Calculated properties

- Mg3Rh2Zn4 (C2/m), (100) surface, 8.3 Å film: HSE12s calculated band gap 0.00 eV
- TaIrAl2 (P4/mmm): r2SCAN meta-GGA near-Fermi-level density of states (DOS, window half-width ≈ 0.4 eV) 0.237 states/eV per atom
- monoclinic HfO2 (P21/c), Sn substituting for Hf, 1 in 8: DD-r2SCANH calculated width of the largest electronic gap close to EF 6.156 eV, calculated energy gap between occupied and unoccupied states 6.156 eV; vs experimental value: undoped HfO2 (monoclinic, P21/c): band gap = 5.8 eV
- Fr5Br2I3 (C2/m): HISS+SOC electron effective mass m* 0.33 m₀
- Lu3TlC (Pm-3m), La_Lu center, 1 out of 24: HSE06 hybrid DFT near-Fermi-level density of states (DOS, window half-width ≈ 0.4 eV) 0.113 states/eV per atom
- NiV2O6 (nickel metavanadate) (Amm2): r2SCAN meta-GGA E_form -2.13 eV/atom
- Sc2GeS (R-3m), (10-10) surface plane, 5.4 Å thick film: DFT (PBEsol) surface energy σ 1.67 J/m²
- TaWAu (P4/nmm): DFT (PBEsol) bulk elastic modulus 251 GPa
- HfTiMoNi (F-43m), (110) surface plane, 4.4 Å thick film: HSE06 hybrid DFT near-Fermi-level density of states (DOS, window half-width ≈ 0.2 eV) 0.590 states/eV per atom
- Fe (Fm-3m), (111) surface, 9.8 Å film: HSE06 hybrid DFT (remark: doubtful) electron work function 4.92 eV; vs experimental value: Fe (Im-3m): work function = 4.81 eV ((111) face)
- Sc2InN, slab cut parallel to the (10-10) plane, ≈14-Å-thick layer with the outermost In substituted by Al, indices in the ordered crystal's lattice basis: DFT (PBEsol) calculated band gap 0.00 eV
- FeCo5Ni12 (Cmmm), neutral Co vacancy (site 2 of 3), 36-atom cell: DFT (PBEsol) near-Fermi-level density of states (DOS, window half-width ≈ 0.4 eV) 1.174 states/eV per atom, spin polarization ratio near the Fermi energy -58.74 %, net spin magnetization integrated over the cell 35.59 Bohr magnetons, largest atomic spin magnetic moment 2.671 Bohr magnetons
- ScSbSe3 (P21/m), sheet, 2 layers: HSE06+D3 electron affinity (EA) 4.39 eV
- MgBe3C4N8 (I222): PET-OMat-S (machine-learned potential) cell volume per atom 10.6 Å3/atom
- In4AlAsSb4 (P1), Cd_In center (site 2 of 4), 1 out of 12: r2SCAN meta-GGA lattice parameter a 4.498 Å, b lattice parameter 6.372 Å, lattice constant c 11.93 Å, average nearest-neighbor distance at the 4-coordinate dopant site 2.793 Å, ΔV/V (per-atom volumes) -0.362 %
- WNi3Zn2 (P4/mmm), (110) surface, 7.5 Å film: HSE06 hybrid DFT electron work function 4.52 eV
- Ba2Cu2Cd2S5 (C2/m), (100) surface plane, 19.9 Å thick film: BEEF-vdW (remark: doubtful: it includes the strain energy of another functional's geometry) surface energy σ 0.51 J/m²
- RuAl2 (I4/mmm), Bi substituting for Al, 1 in 18: AM05 (remark: doubtful: it includes the strain energy of another functional's geometry) substitution energy E_sub 3.35 eV
- MgTe (magnesium telluride) (F-43m): AM05 calculated width of the largest electronic gap close to EF 2.410 eV, calculated energy gap between occupied and unoccupied states 2.410 eV; vs experimental value: band gap = 3.67 eV (2 K)
- Cu2CdSnS3Se (Cm): r2SCAN meta-GGA calculated width of the largest electronic gap close to EF 0.352 eV, calculated energy gap between occupied and unoccupied states 0.232 eV
- NaInSe2 (R-3m): DFT (PBEsol) calculated band gap 1.02 eV
- Sn2Ge2Si3 (Cm), neutral v_Sn center (next to 3 Ge and 1 Sn), pure-element reservoirs, 42-atom supercell: r2SCAN meta-GGA (remark: doubtful) formation energy 2.07 eV
- δ-Pd2Al3: rMS-RPBEl near-Fermi-level density of states (DOS, window half-width ≈ 0.4 eV) 0.236 states/eV per atom
- Ag9Cu (P2/m): MS-B86bl calculated band gap 0.00 eV
- PdZnIn4 (P4/mmm), (101) surface plane, 11.1 Å thick film: r2SCAN meta-GGA electron work function 4.16 eV
- YPd2Au8 (C2/m), (100) surface plane, 14.4 Å thick film: r2SCAN+rVV10+SOC (remark: doubtful: it includes the strain energy of another functional's geometry) surface energy σ 1.55 J/m²
- LiFeO3 (R-3), Co_Fe center, 1 out of 8: r2SCAN meta-GGA lattice parameter a 4.821 Å, lattice constant c 13.77 Å, average nearest-neighbor distance at the 6-coordinate dopant site 1.833 Å, ΔV/V (per-atom volumes) -0.112 %
- AgAlGeSe4 (I-4), As_Se center, 1 out of 20: DD-RSH-CAM calculated width of the largest electronic gap close to EF 1.484 eV, calculated energy gap between occupied and unoccupied states 1.484 eV, net spin magnetization integrated over the cell 1 Bohr magnetons, largest atomic spin magnetic moment 0.395 Bohr magnetons; vs experimental value: undoped AgAlGeSe4 (phase not stated): optical gap = 2.02 eV (298 K)
- YCoGe (P4/nmm): N12 near-Fermi-level density of states (DOS, window half-width ≈ 0.4 eV) 0.908 states/eV per atom
- SrLaAgS2Te (Cmcm), neutral Te_i center, pure-element reservoirs, 36-atom supercell: SevenNet-0 (machine-learned potential) formation energy 0.91 eV
- CsCuF3 (P4/mbm): r2SCAN+D3(BJ) largest atomic spin magnetic moment 0.772 Bohr magnetons
- Rb2ScAgF6 (R-3), Ti_Sc center, 1 out of 4: r2SCAN meta-GGA net spin magnetization integrated over the cell 1 Bohr magnetons, largest atomic spin magnetic moment 0.779 Bohr magnetons